Calculated properties

Crystal, Space group, Case, experiment, Functional, Remark, Result
ordered InSbS1.5Te1.5, No. 8, "free-standing 2D crystal, 2 layers thick", -, PBE0@PBE, -, calculated energy gap 1.16 eV
lithium nitride, No. 191, "(11-20) surface plane, thickness t = 12.6 Å", -, HSE06@PBE, -, calculated minimum vertical band gap 2.062 eV
TaMo2, No. 69, -, -, DFT-PBEsol, -, average volume per atom 16.0 Å³ per atom
zinc-blende GaSb, F-43m, "(110) surface, 8.8 Å film", -, PBE+rVV10L, doubtful: it includes the strain energy of another functional's geometry, surface energy γ 0.57 J m⁻²
ordered In0.8Al0.2P0.4As0.6, No. 119, "(100) surface plane, thickness t = 8.4 Å", -, r2SCAN+D3(BJ), doubtful: it includes the strain energy of another functional's geometry, surface energy γ 0.80 J m⁻²
Na3Ag2Cl5, No. 71, -, -, PBE0+D3(BJ), -, calculated minimum vertical band gap 4.383 eV
ordered K0.5Rb1.5NiO2, No. 38, -, -, DFT-r2SCAN, doubtful, hole effective mass (harmonic mean over directions) 1.949 m_e
TiO2, P6222, -, TiO2 (phase not stated): formation enthalpy -224.6 kcal/mol, MS2, doubtful: it includes the strain energy of another functional's geometry, formation energy from the elements -2.99 eV atom⁻¹
In2GaNAs2, No. 44, "(100) surface plane, thickness t = 7.8 Å", -, DFT-PBE, -, electron affinity 4.18 eV
stumpflite (PtSb), -, "(11-20) surface plane, thickness t = 4.2 Å", -, PET-MAD-S 1.6 (machine-learned potential), -, surface energy γ 0.51 J m⁻²
4Ha-niobium diselenide, -, "free-standing 2D crystal, 4 layers thick", NbSe2 (P63/mmc): work function 5.9 eV, rev-vdW-DF2, doubtful: the result may have an error that comes from the set-up or the analysis, vacuum work function 5.79 eV
β-silicon nitride, -, -, "formation enthalpy -828 kJ/mol (powder, 298.15 K, fluorine combustion calorimetry)", DFT (LDA), -, formation energy from the elements -1.63 eV atom⁻¹
wurtzite cadmium sulfide, No. 186, "(10-10) surface plane, thickness t = 14.3 Å", CdS (P63mc): ionisation energy 7.26 eV (photoemission), DFT-PBE, -, ionisation energy 5.91 eV
Mg4P2Se, No. 123, "bismuth at the magnesium position (Bi_{Mg}) (next to 2 P and 2 Se), substituted fraction x = 1/16", -, r2SCAN+rVV10, -, N(E) within ~0.4 eV of EF 0.286 states/eV per atom
GaAlN2, P3m1, "neutral O interstitial, 48-atom cell", -, DFT-PBE, -, largest host-atom relaxation distance 0.542 Å
ordered CdSe0.5S0.5, No. 115, -, -, DFT-PBEsol, -, average volume per atom 26.5 Å³ per atom